Computed values

* Pd2Ti in I4/mmm: SOGGA11 (remark: without LO-TO splitting) highest Γ-point phonon frequency 195 cm⁻¹
* AlIn3NSb3 in Cm: PBEsol (remark: without LO-TO splitting) highest Γ-point phonon frequency 755 cm⁻¹
* AsBi3Ga3In in Amm2, ε_biax = +0.5% in the (001) plane: PBEsol (remark: without LO-TO splitting) highest Γ-point phonon frequency 211 cm⁻¹
* CoSi (cobalt monosilicide) in Pnma, ε_[010] = +1%, uniaxial: GFN1-xTB (tight binding) (remark: doubtful: it relaxed to a cell whose proportions differ from the given one's by over 8%; without LO-TO splitting) highest Γ-point phonon frequency 408 cm⁻¹ [lab value: unstrained CoSi (B20 cubic, P213): highest zone-centre phonon = 423.4 cm⁻¹ (single crystal, 40 K, inelastic neutron scattering)]
* BCaRu2Zn2 in P4/mmm: PBEsol (remark: without LO-TO splitting) highest Γ-point phonon frequency 526 cm⁻¹
* Zr2Ir3Cd2 in R-3m, +2.4% uniaxial strain along [1-100]: PBEsol (remark: without LO-TO splitting) highest Γ-point phonon frequency 201 cm⁻¹
* MnSb2 (manganese diantimonide) in Pnnm: HSE06 (remark: doubtful: it relaxed to a cell whose proportions differ from the given one's by over 8%; without LO-TO splitting) highest Γ-point phonon frequency 191 cm⁻¹
* orthorhombic lanthanum tantalate, ε_biax = -1.5% in the (100) plane: PBEsol (remark: without LO-TO splitting) highest Γ-point phonon frequency 828 cm⁻¹ [lab value: unstrained LaTaO4 (P21/c): highest zone-centre phonon = 832 cm⁻¹ (polycrystal, 97.5% dense, infrared reflectivity fit)]
* CPtV2 in R3m: r2SCAN (remark: without LO-TO splitting) highest Γ-point phonon frequency 718 cm⁻¹
* Al4As3N in Amm2, ε_biax = +1% in the (010) plane: PBEsol (remark: without LO-TO splitting) highest Γ-point phonon frequency 548 cm⁻¹
* AlInP2 in I-42d, ε_biax = +3% in the (001) plane: GFN1-xTB (tight binding) (remark: without LO-TO splitting) highest Γ-point phonon frequency 382 cm⁻¹
* GaH4InNa2 in Amm2: HSE06 (remark: without LO-TO splitting) highest Γ-point phonon frequency 1648 cm⁻¹